| compound | symmetry | system | functional | remark | result | observed |
|---|---|---|---|---|---|---|
| Pt$_{2}$ZrSe$_{3}$Te$_{3}$ | Cm | 2D slab, 1L | rev-vdW-DF2 | doubtful | IP 4.67 eV | - |
| Ga$_{4}$P$_{2}$AsSb | R3m | (11$\bar{2}$0) face, 10.0 Å thick | PBEsol | - | avg. NN distance r$_{NN}$ 2.401 Å; film thickness (nucleus to nucleus) 9.234 Å; shortest interatomic distance d$_{min}$ 2.310 Å | - |
| ordered MoS0.5Se0.5Te | P3m1 | neutral Te vacancy (V_Te) (site 2 of 2), 24-atom cell, chemical potentials of the pure elements | MACE-MPA-0+D3(BJ) (machine-learned potential) | - | defect formation energy 2.11 eV | - |
| SnSrP | P4/nmm | (100) face, 6.5 Å thick | MACE-MPA-0 (machine-learned potential) | - | surface formation energy 0.66 J/m^2 | - |
| GeSiO4 | P321 | - | PBE | doubtful | avg. NN distance r$_{NN}$ 1.674 Å; average distance between Ge and its 4 nearest neighbours 1.754 Å | - |
| Sr2ZrTiO6 | I4/m | - | PBEsol | - | volume per atom 12.7 Å³/atom | - |
| tetragonal Ni$_{2}$BaAs$_{2}$ | I4/mmm | (100) face, 6.2 Å thick | PBEsol | - | E$_{vac}$ − E$_{F}$ 3.11 eV | - |
| InBi$_{2}$SbTe$_{6}$ | - | 2D slab | r²SCAN | - | a 4.344 Å; b-axis length 7.548 Å; thickness excluding van der Waals radii 7.426 Å | - |
| Pb3SSe2 | Immm | (001) surface, 6.4 Å film | LDA | doubtful: it includes the strain energy of another functional's geometry | surface formation energy 0.67 J/m^2 | - |
| Cu | - | - | EAM (force field) | - | volume per atom 12.0 Å³/atom | volume = 11.83 Å³/atom (diffraction) |
| cubic GaV$_{4}$S$_{8}$ | - | (001) face, 14.4 Å thick | LDA | doubtful: it includes the strain energy of another functional's geometry | surface formation energy 0.63 J/m^2 | - |
| SbVC2 | R3m | sheet, 4 layers | PBE+D3(BJ) | doubtful | E$_{vac}$ − E$_{F}$ 5.58 eV | - |
| CoNiSi4 | P4/mmm | Ru substituting for Co, 1 in 4 | revTPSS | - | D(E) averaged from about 0.4 eV below to about 0.4 eV above E$_{F}$ 0.232 states/eV per atom | - |
| Pt4Ni4Ge3Si5 | Pm | Fe substituting for Ni (next to 4 Pt and 6 Si), 1 in 8 | r²SCAN | doubtful: it includes the strain energy of another functional's geometry | substitutional energy 0.43 eV | - |
| Al$_{2}$AgNi | C2/m | (010) face, 4.3 Å thick | PBE | - | avg. NN distance r$_{NN}$ 2.549 Å; film thickness (nucleus to nucleus) 2.962 Å; shortest interatomic distance d$_{min}$ 2.407 Å | - |
| Ga$_{2}$InScO$_{6}$ | R3 | - | WC | - | heat of formation -2.24 eV/atom | - |